{"compound": "Mn15Si26", "space_group": "I-42d", "method": "LDA", "enthalpy of formation [eV/atom]": -0.52}
{"compound": "Heusler Rh2MnSn", "space_group": "Fm-3m", "method": "BEEF-vdW", "enthalpy of formation [eV/atom]": -0.48}
{"compound": "barium zinc fluoride", "space_group": "Cmc21", "method": "RPBE", "remark": "of the electrons alone, at long wavelengths", "real part of the refractive index": 1.55, "Δn": 0.0421, "experimental value": "refractive index = 1.49 (at 1060 nm, least principal value)"}
{"compound": "erbium ferrite", "space_group": "Pnma", "method": "B3LYP", "total (electronic + ionic) dielectric constant": 31.2}
{"compound": "TmPt2", "space_group": "Fd-3m", "method": "revPBE+D3", "remark": "4f moments left out", "net spin moment [μ_B/atom]": 0.00}
{"compound": "NdPO4", "space_group": "P21/c", "method": "rVV10", "bulk modulus B0 [GPa]": 121, "experimental value": "bulk modulus = 127 GPa (polycrystal)"}
{"compound": "Y-211", "space_group": "Pnma", "method": "PBE+D3", "volume per atom [Å³ per atom]": 13.7, "experimental value": "volume = 13.64 Å³/atom (293 K, diffraction)"}
{"compound": "skutterudite CeRu4Sb12", "method": "GGA-PBEsol", "bulk modulus B0 [GPa]": 107, "experimental value": "bulk modulus = 96.6 GPa (filled skutterudite, single crystal, 4.2 K, ultrasonic phase comparison)"}